* CaCuZn2 [No. 63]: DFT-r2SCAN phonon-limited resistivity at 300 K 15.7 μΩ cm
* Al3CoCu [No. 156]: DFT-PBEsol phonon-limited resistivity at 300 K 12.8 μΩ cm
* Cu9LaZn4 [No. 140]: DFT-r2SCAN phonon-limited resistivity at 300 K 24.7 μΩ cm
* OsB2 [P63/mmc]: DFT-r2SCAN phonon-limited resistivity at 300 K 47.4 μΩ cm; vs experiment: OsB2 (orthorhombic, Pmmn): resistivity 36 μΩ cm (ceramic, 300 K, four-probe ac resistivity)
* MoN3V2 [No. 189]: DFT-r2SCAN phonon-limited resistivity at 300 K 12.5 μΩ cm
* Li2Ni9Ga6Ge2 [R-3m]: DFT-r2SCAN phonon-limited resistivity at 300 K 14.3 μΩ cm
* ScHf5N5 [C2/m]: DFT-r2SCAN phonon-limited resistivity at 300 K 34.5 μΩ cm
* AgHfIr2Mg2 [No. 123]: DFT-r2SCAN phonon-limited resistivity at 300 K 9.3 μΩ cm
* B4CoMg [No. 55]: DFT-PBEsol phonon-limited resistivity at 300 K 29.9 μΩ cm
* ErNiSi2Zn [No. 129]: DFT-r2SCAN phonon-limited resistivity at 300 K 14.5 μΩ cm
* Mo4Ga3Al17 [P321]: DFT-PBEsol phonon-limited resistivity at 300 K 13.8 μΩ cm
* Mg12N3Sc2 [No. 164]: DFT-PBEsol phonon-limited resistivity at 300 K 12.7 μΩ cm
* AlNiSi [No. 216]: DFT-r2SCAN phonon-limited resistivity at 300 K 6.7 μΩ cm
* MgScZn2 [No. 225]: DFT-r2SCAN phonon-limited resistivity at 300 K 9.8 μΩ cm
* ordered TbNi3Ga0.5Al4.5 [No. 191]: DFT-r2SCAN phonon-limited resistivity at 300 K 15.3 μΩ cm
* P2SSc2Y [No. 71]: DFT-r2SCAN phonon-limited resistivity at 300 K 15.1 μΩ cm
* Ti3BeB5 [Imma]: DFT-r2SCAN phonon-limited resistivity at 300 K 16.6 μΩ cm
* TiP-type AsHf: DFT-r2SCAN phonon-limited resistivity at 300 K 37.0 μΩ cm
* Au2K [No. 227]: DFT-r2SCAN phonon-limited resistivity at 300 K 23.3 μΩ cm
* Ta3Ti [No. 160]: DFT-r2SCAN phonon-limited resistivity at 300 K 69.4 μΩ cm
* C2NiSc [No. 129]: DFT-r2SCAN phonon-limited resistivity at 300 K 32.8 μΩ cm
* Ag3Au2Rb [No. 191]: DFT-r2SCAN phonon-limited resistivity at 300 K 8.7 μΩ cm
* Ti7Cd3C4 [R-3m]: DFT-r2SCAN phonon-limited resistivity at 300 K 30.5 μΩ cm
* ordered Hf0.5Ti0.5BeSi [No. 164]: DFT-r2SCAN phonon-limited resistivity at 300 K 16.0 μΩ cm